{"compound": "orthorhombic LiGeNO", "space_group": "Pmmn, no. 59", "method": "PBE0-1/3", "calculated minimum vertical band gap [eV]": 4.805}
{"compound": "orthorhombic BaSi2", "system": "+3.6% biaxial (100) strain at constant perpendicular cell length", "method": "hybrid DFT (HSE06)", "calculated minimum vertical band gap [eV]": 1.507, "observed": "BaSi2 (Pnma): smallest direct gap 1.39 eV (film, 500 nm, 295 K, direct absorption edge from photocurrent spectrum)"}
{"compound": "monoclinic C2F6S", "space_group": "P21/m, no. 11", "method": "evGW0@r2SCAN", "calculated minimum vertical band gap [eV]": 9.449}
{"compound": "monoclinic SbIn3S4Te2", "space_group": "Cm, no. 8", "method": "optPBE-vdW", "calculated minimum vertical band gap [eV]": 1.558}
{"compound": "Al7N3Sb2As2", "space_group": "P1", "system": "on the lattice of Ga7N3Sb2As2", "method": "DFT (r2SCAN)", "calculated minimum vertical band gap [eV]": 1.245}
{"compound": "trigonal ordered Sr0.5Ca0.5AgAs0.5P0.5", "space_group": "P-3m1, no. 164", "system": "ε_biax = +3% in the (0001) plane", "method": "hybrid DFT (HSE06)", "calculated minimum vertical band gap [eV]": 0.432, "energy difference ΔE with respect to the unstrained lattice [meV atom⁻¹]": 20.22, "average of the two in-plane principal stresses (tension taken as positive) [GPa]": 4.482}
{"compound": "InCuS2", "space_group": "R-3m", "method": "B1WC", "calculated minimum vertical band gap [eV]": 2.262, "observed": "InCuS2 (chalcopyrite, I-42d): band gap 1.53 eV (single crystal, 300 K, spectroscopic ellipsometry)"}
{"compound": "CaHfN2O8", "space_group": "P-3", "system": "on the lattice of SrHfN2O8", "method": "DFT (PBEsol)", "calculated minimum vertical band gap [eV]": 3.884}
{"compound": "tetragonal Pb4ZnSeTe4", "space_group": "I4/mmm, no. 139", "method": "hybrid DFT (HSE06)", "calculated minimum vertical band gap [eV]": 1.328, "median photon energy hν for optical transitions [eV]": 2.615}
{"compound": "monoclinic TlGaCl6", "space_group": "C2, no. 5", "method": "rev-vdW-DF2", "calculated minimum vertical band gap [eV]": 2.237}
{"compound": "tetragonal Sc2VAsO8", "space_group": "I-4, no. 82", "method": "hybrid DFT (HSE06)", "calculated minimum vertical band gap [eV]": 4.209, "median photon energy hν for optical transitions [eV]": 8.640}
{"compound": "orthorhombic ordered Cd0.6Hg0.4Te", "space_group": "Imm2, no. 44", "method": "HSE12", "calculated minimum vertical band gap [eV]": 1.050}